{"compound": "tetragonal AlBP₂", "space_group": "P4̄m2", "system": "under 12 GPa pressure", "method": "TPSSh", "computed direct band gap [eV]": 1.202}
{"compound": "In2ScAl2N5", "space_group": "R3m", "method": "HSE06 hybrid DFT", "computed direct band gap [eV]": 2.220}
{"compound": "trigonal SrCaNI", "space_group": "P3̄m1", "method": "vdW-DF-cx", "computed direct band gap [eV]": 2.035}
{"compound": "orthorhombic AlBN₂", "space_group": "Pmc2₁", "system": "(001) in-plane biaxial strain of -1%", "method": "HSE06 hybrid DFT", "computed direct band gap [eV]": 6.224}
{"compound": "cubic Si₃N₄", "method": "HSE06 hybrid DFT", "computed direct band gap [eV]": 4.811, "lab value": "band gap 4.8 eV (c (cubic))"}
{"compound": "HfSn2S6", "space_group": "P-31m", "system": "on the lattice of HfTi2S6", "method": "HSE06+D3(BJ)", "computed direct band gap [eV]": 1.962}
{"compound": "orthorhombic InGa₃Al₂As₆", "space_group": "Pmm2", "method": "HSE06 hybrid DFT", "computed direct band gap [eV]": 1.396}
{"compound": "columbite-type SnO₂", "system": "[010], [100] shear strain component = +1.8%", "method": "TASK", "computed direct band gap [eV]": 3.016, "lab value": "SnO2 (Pbcn): band gap 3.74 eV (film, optical transmission)"}
{"compound": "Mg2GeSiP4", "space_group": "I-4", "method": "evGW@r²SCAN", "computed direct band gap [eV]": 2.369}
{"compound": "scheelite-type SrMoO4", "space_group": "I41/a", "system": "-0.75% biaxial strain in the (001) plane", "method": "HSE06 hybrid DFT", "computed direct band gap [eV]": 5.270}
{"compound": "tetragonal In₂Te₅", "space_group": "I4/m", "system": "(001) in-plane biaxial strain of -4.5%", "method": "HSE06 hybrid DFT", "computed direct band gap [eV]": 1.393, "strain energy per atom [meV per atom]": 16.92, "⟨σ∥⟩ (tension positive) [GPa]": -2.044}
{"compound": "anti-Ruddlesden–Popper Ca₄Bi₂O", "system": "[100], [001] shear strain component = +1.5%", "method": "HSE06 hybrid DFT", "computed direct band gap [eV]": 1.794, "strain energy per atom [meV per atom]": 0.511, "shear stress [GPa]": 0.411}
{"compound": "In3GaAlN5", "space_group": "R3m", "system": "+1.5% biaxial strain in the (10-10) plane", "method": "evGW0@r²SCAN", "computed direct band gap [eV]": 0.768}
{"compound": "trigonal Lu₂O₂Te", "space_group": "P3̄m1", "system": "using the Lu₂O₂Se cell parameters", "method": "DFT (PBEsol)", "computed direct band gap [eV]": 0.669}
{"compound": "CsK2Au3Br6", "space_group": "C2/m", "method": "HSE06 hybrid DFT", "computed direct band gap [eV]": 4.516}
{"compound": "orthorhombic Be₂Cd₃STe₄", "space_group": "Imm2", "system": "under 6 GPa pressure", "method": "HSEsol", "computed direct band gap [eV]": 1.939}
{"compound": "monoclinic NbAs₂", "space_group": "C2/m", "system": "(001) in-plane biaxial strain of +1.5%", "method": "r²SCANh+SOC", "remark": "doubtful", "computed direct band gap [eV]": 0.368}
{"compound": "hexagonal RbZnSb", "space_group": "P6₃/mmc", "method": "DFT (PBEsol)", "computed direct band gap [eV]": 0.490}
{"compound": "tetragonal Ba₂SeH₂", "space_group": "I4/mmm", "method": "DD-RSH-CAM", "computed direct band gap [eV]": 3.685}
{"compound": "LiBaScSb2", "space_group": "I-4m2", "method": "r²SCAN0", "computed direct band gap [eV]": 1.950}
{"compound": "rhombohedral MoSTe", "space_group": "R3m", "system": "(0001) in-plane biaxial strain of +2%", "method": "B1WC", "computed direct band gap [eV]": 1.936}
{"compound": "tetragonal zircon BiVO₄", "space_group": "I4₁/amd", "system": "+1.6% biaxial strain in (001), no Poisson relaxation", "method": "DFT (PBEsol)", "computed direct band gap [eV]": 2.711}
{"compound": "monoclinic AsNO", "space_group": "Cc", "system": "using the PNO cell parameters", "method": "HSE06 hybrid DFT", "computed direct band gap [eV]": 5.340}
{"compound": "trigonal BeZn₂Te₃", "space_group": "P3m1", "system": "under 1 GPa pressure", "method": "LDA (VWN)", "computed direct band gap [eV]": 1.596}
{"compound": "tetragonal Rb₂GaF₅", "space_group": "P4/mmm", "system": "using the K₂GaF₅ cell parameters", "method": "PBEsol+D3(BJ)", "computed direct band gap [eV]": 5.728}
{"compound": "monoclinic CaYLiS₃", "space_group": "C2/m", "method": "HSE06 hybrid DFT", "computed direct band gap [eV]": 2.722}
{"compound": "Zn3CdSe4", "space_group": "Amm2", "method": "HSE06 hybrid DFT", "computed direct band gap [eV]": 2.074, "lab value": "Zn3CdSe4 (alloy, F-43m): band gap 2.46 eV (film, 15 K, photoluminescence)"}
{"compound": "tetragonal Zn₃Se₂Te", "space_group": "I4̄m2", "method": "DFT (PBEsol)", "computed direct band gap [eV]": 0.987}
{"compound": "monoclinic Lu₂NbBiO₈", "space_group": "C2", "method": "BLYP", "computed direct band gap [eV]": 1.745}
{"compound": "hexagonal Mg₃ZnO₄", "space_group": "P6̄m2", "method": "HSE06 hybrid DFT", "computed direct band gap [eV]": 4.492}
{"compound": "monoclinic BaCuScSe₃", "space_group": "P2₁/m", "method": "HSE06 hybrid DFT", "computed direct band gap [eV]": 1.236}
{"compound": "orthorhombic Be₂PdO₄", "space_group": "Cmmm", "method": "HSE06 hybrid DFT", "computed direct band gap [eV]": 3.590}